Simulation summary

At the r2SCAN+rVV10 level, RbAc₂I₇ in Cmmm shows a theoretical minimum vertical gap between the valence and conduction bands of 3.30 eV and a theoretical band-gap energy (incl. SOC) of 2.86 eV.
At the r²SCAN level, CaRhIn₅ in P4/mmm shows a nearest-neighbour bond length d(Rh–In) of 2.76 Å, a minimum In–In interatomic distance of 2.97 Å and a nearest-neighbour bond length d(Ca–In) of 3.25 Å.
At the r2SCAN+rVV10 level, Cs2TlBr5 in Pnma shows an energy separation between the two highest valence bands of 0.00 eV.
According to r²SCAN, Pd₆CuAs in I4/mmm has a shear modulus G of 42.5 GPa, a Young's modulus of 118 GPa, a Poisson ratio of 0.39, a ρ of 11.1 g cm⁻³, a B of 173 GPa and a universal elastic anisotropy index of 2.6.
According to HSE06, C₁₅H₂₁BrO₂ in P2₁ has a theoretical minimum vertical gap between the valence and conduction bands of 5.05 eV and a theoretical band-gap energy (incl. SOC) of 5.01 eV.
At the r²SCAN level, MgAu₂In in Fm3̄m shows an electronic density of states at the Fermi level N(E_F) of 0.25 per eV per atom.
At the r2SCAN+rVV10 level, Ca3SnTe4 in Cmmm shows a ΔE_hull of 29 meV/atom, an E_coh per atom of 4.00 eV per atom, a ρ of 4.83 g cm⁻³ and a ΔH_f (incl. SOC) of -1.476 eV per atom.
According to r²SCAN, LaCu₃Zn₂ in P6/mmm has a reflectivity (450 nm) of 49 %, a reflectivity (550 nm) of 55 %, a reflectivity (633 nm) of 68 % and a reflectivity (650 nm) of 71 %.
At the r²SCAN level, MgCoSi₂ in Cmcm shows a bulk modulus B of 117 GPa.
At the r²SCAN level, CaHgGe in P63mc shows a theoretical electronic band gap of 0.0 eV.
At the r²SCAN level, ScPt₂In₂ in Pmmn shows a reflectivity (450 nm) of 45 %, a reflectivity (550 nm) of 52 %, a reflectivity (633 nm) of 51 % and a reflectivity (650 nm) of 51 %.
At the r2SCAN+rVV10 level, C₃₀H₃₀Cl₁₀N₆Pu in P1̄ shows a V/N of 12 Å3/atom.
At the r2SCAN+U shifted to the HSE06 gap level, SrSnVO₅ in C2/c shows a principal refractive index at 589 nm (34° from a) of 1.92, a refractive index at 589 nm at 56° to the c axis of 1.96 and a refractive index for 589 nm light polarised parallel to the b-axis of 2.03.
At the r²SCAN level, ScNi5 in F-43m shows a Sc atomic magnetic moment μ(Sc) of -0.13 μ_B.
At the HSE06 level, CuNiPuO₆ in P4₂nm shows a theoretical electronic band gap of 0.6 eV.
At the r2SCAN+rVV10 level, Li₃Pa₃Se₈ in R3̄m shows a N_6d(E_F) of Pa in states/(eV·Pa atom) of 0.051, a N_5f(E_F) of Pa in states/(eV·Pa atom) of 1.16 and a N_4p(E_F) of Se in states/(eV·Se atom) of 0.010.
According to r²SCAN, Sr₈Ca in I4/mmm has a ρ of 2.47 g cm⁻³.
At the r²SCAN level, SrZnSbF in P4/nmm shows an occupation n_2p per F atom of 5.8 and a VBM-referenced center of mass of the occupied F 2p partial DOS of -6.62 eV.
At the r²SCAN level, PtAsP in P21/c shows a reflectivity (450 nm) of 49 %, a reflectivity (550 nm) of 51 %, a reflectivity (633 nm) of 51 % and a reflectivity (650 nm) of 51 %.
According to r2SCAN+U, YMnO3 in P21/m has a magnetic moment of 0.0 μB per atom. In experiments on YMnO3 (hexagonal, P63cm), the saturation moment per atom is 0.04 μB (in a saturating field, average per Mn over oxygen-deficient strained film on Al2O3 with coexisting ferromagnetic and antiferromagnetic regions, SQUID magnetometry).
According to r²SCAN, AgNbS2 in P63/mmc has a Pugh's ductility index (B/G) of 2.85, a longitudinal sound velocity of 5.00 km/s, a transverse wave speed c_T of 2.45 km/s, an average speed of sound of 2.75 km/s, a T_Debye of 306 K and a glass limit of κ_lat of 0.77 W/(m·K).
According to r²SCAN, Er5(BO3)2F9 in C2/c has a shear modulus G of 63.3 GPa, a Young's modulus of 165 GPa, a Poisson ratio of 0.30, a ρ of 7.69 g cm⁻³, a B of 133 GPa and a universal elastic anisotropy index of 0.53.
At the r2SCAN shifted to the HSE06 gap level, Ca₂EuSbO₆ in Pc shows a long-wavelength refractive index of 1.86, a clamped-ion dielectric permittivity ε(∞) of 3.48, a refractive index at 589 nm of 1.91, an optical birefringence (λ → ∞) of 0.039, a birefringence Δn at 589 nm of 0.050 and an Abbe number (ν_d) of 21.
At the r²SCAN level, K2NiF4-type Sr₂SnO₄ in I4/mmm shows a bulk modulus B of 126 GPa. Measurements on it find a bulk modulus of 122 GPa (powder, synchrotron XRD in a diamond anvil cell).